First-principles data

Within PBEsol, Mg2SSe (Cm) is found to have a cell volume per atom of 24.3 A^3/atom.

ordered Sc0.125In0.5Al0.375N (Pm) was studied in r²SCAN, where its cell volume per atom equals 13.4 A^3/atom.

SnWO5 (I4mm) (at 20 GPa) was studied in PBE, where its cell volume per atom equals 13.9 A^3/atom.

Within PET-OMat-S (machine-learned potential), tungsten molybdenum boride (WMoB) (P3m1) is found to have a cell volume per atom of 13.0 A^3/atom.

sodium indium telluride (NaInTe2) (I4/mcm) (pressurized to 1 GPa) was studied in MACE-MPA-0 (machine-learned potential), where its cell volume per atom equals 31.0 A^3/atom. As measured, NaInTe2 (I4/mcm) at ambient pressure has a volume of 31.53 Å³/atom (diffraction).

ZrSiO4 (Cmmm) (at 12 GPa) was studied in PBEsol, where its cell volume per atom equals 9.8 A^3/atom. As measured, ZrSiO4 (I41/amd) at ambient pressure has a volume of 10.90 Å³/atom (diffraction).

titanium platinum silicide (Ti3PtSi4) (Pm) (-1.5% strain applied along the [001] axis) was studied in r²SCAN, where its cell volume per atom equals 14.7 A^3/atom.

hexagonal potassium antimonide (+2% equibiaxial strain in (0001)) was studied in PBEsol, where its cell volume per atom equals 43.4 A^3/atom. Experimentally, unstrained K3Sb (P63/mmc) has a volume of 42.02 Å³/atom (diffraction).

EuPrPt8C2 (P6/mmm) was studied in PBE+U, where its cell volume per atom equals 16.8 A^3/atom.

Within vdW-DF2, shandite (Ni3Pb2S2) (+2% equibiaxial strain in (0001)) is found to have a cell volume per atom of 20.9 A^3/atom. In the lab, unstrained Ni3Pb2S2 (R-3m) shows a volume of 17.51 Å³/atom (diffraction).

Within PBE+D3(BJ), AuScSSe (Pmm2) is found to have a cell volume per atom of 19.8 A^3/atom.

CaGeSi (R3m) was studied in PBE, where its cell volume per atom equals 23.4 A^3/atom.